formula, space group, system, experiment, functional, theoretical bandgap [eV]
O4Rb4Ru, C2/m, applied [100]–[010] shear of +2.25%, -, HSE06 hybrid DFT, 1.95
SiV5, Cmmm, at 1.5 GPa, -, HISS, 0.00
As2SSe2, C2/m, -, As2SSe2 (amorphous): optical gap = 1.94 eV, DFT-LDA, 0.52
2H-tungsten ditelluride, P6_3/mmc, uniaxial strain ∥ [0001]: -1.6%, "WTe2 (1T', 6-layer polytype): band gap = 0.06 eV (quantum spin Hall monolayer on bilayer graphene/6H-SiC, scanning tunneling spectroscopy)", DFT-LDA, 0.66
Ag3K3Sb2, R-3m, -, -, HSE06 hybrid DFT, 1.77
BaSrMgIn, F-43m, -, -, r2SCAN+rVV10, 0.00
K2PbSb2, Ibam, -, -, HSE06 hybrid DFT, 0.58
Ga3P2Sb, I-4m2, "+2.4% (001) biaxial strain, out-of-plane dimension fixed", "Ga3P2Sb (alloy, F-43m): band gap = 1.7 eV (film, spectroscopic ellipsometry)", HSE06 hybrid DFT, 1.07
gallium telluride, Fmm2, with the lattice vectors of AlTe, "unstrained GaTe (layered, C2/m): band gap = 1.66 eV (300 K)", HSE06+D3(BJ), 1.17
Li3TaTe4, P-43m, -, -, HSE06 hybrid DFT, 2.50
Pb4S3Se, I4/mmm, -, -, HSE06 hybrid DFT, 0.77
N4Sc2SnZn, I-4, -, -, mBJ, 3.19
MgAl2GeO6, R3, -, -, AM05, 4.59
Li2S4SiZn, I-42m, -, Li2S4SiZn (orthorhombic): band gap = 3.9 eV, r2SCAN+SOC, 3.23
ZrMo3B4, Pmm2, -, -, HSE06 hybrid DFT, 0.00
TaRuCu2, I4/mmm, -, -, PBEsol+DMFT, 0.00
CuAu-ordered GaInP2, P-4m2, uniaxial strain ∥ [001]: +0.5%, GaInP2 (phase not stated): band gap = 1.83 eV (p-type), GGA-PBEsol, 0.88
PdRh2Zn3, P4/mmm, at 8 GPa, -, BEEF-vdW, 0.00
AlCd3O6Sc, R3m, at 12 GPa, -, GW (G0W0@PBEsol), 1.86
Ba2YTaO6, I4/m, -, "Ba2YTaO6 (Fm-3m): band gap = 4.6 eV (powder, diffuse reflectance)", WC, 3.52
AuKS2, Pmmm, -, -, PBE0, 1.94
SnSi2, I-4m2, -2% biaxial strain in the (001) plane, -, GGA-PBEsol, 0.16
AgC2Na, P-6m2, -, -, HSE06 hybrid DFT, 3.54
ZrTe, P-6m2, -, -, N12-SX, 0.00